Simulation summary

According to r2SCAN+D3(BJ), 8H-SiC (P63mc) (-1.5% uniaxial strain along [0001]) has an average volume per atom of 10 Å³/atom. Experiment gives unstrained SiC (8-layer polytype, P63mc) a volume of 10.34 Å³/atom (diffraction).

According to TPSS, KAlZr2O6 (Fm-3m) (remark: doubtful: it includes the strain energy of another functional's geometry) has a total energy with respect to the Amm2 structure of 600.0 meV per atom.

According to PET-MAD-S 1.6 (machine-learned potential), Hf5CN4 (R-3m) has an average volume per atom of 12 Å³/atom.

According to r2SCAN meta-GGA, SnCaHf2O6 (Amm2) (on the lattice of SnSrHf2O6) has a calculated minimum direct band gap of 3.679 eV.

According to LDA (VWN), KHfAsCl2 (P-6m2) has a mh* (harmonic average over directions) of 1.586 m_0.

At the GGA-PBE level, tetragonal Mn2Sb (P4/nmm) (-2.4% biaxial strain in the (001) plane, other dimensions held) shows a calculated energy gap of 0.0 eV.

According to GGA-PBE, BaCo2Sb2 (P4/nmm) has a ΔEf of -0.3 eV per atom.

At the GGA-PBE level, Ge11Si3 (Cm) (remark: doubtful) shows a CBM effective mass of 0.14 m_0.

At the GGA-PBE level, ZrMoSi2 (Pmm2) shows a D(E) averaged from about 0.2 eV below to about 0.2 eV above EF of 0.491 states/eV per atom and a Fermi-surface average of vF of 5.090 10⁵ m/s.

At the PBE+U level, cobaltous sulfate (Pnma) shows an average volume per atom of 12 Å³/atom. Experiment gives it a volume of 11.45 Å³/atom (diffraction).

At the PBE+D3(BJ) level, NbWS3Te (Pm) (-1% biaxial strain parallel to (001)) shows a calculated energy gap of 0.0 eV.

At the SevenNet-0 (machine-learned potential) level, Co2AlO4 (Imma) (remark: not the ground state) shows an average volume per atom of 10 Å³/atom.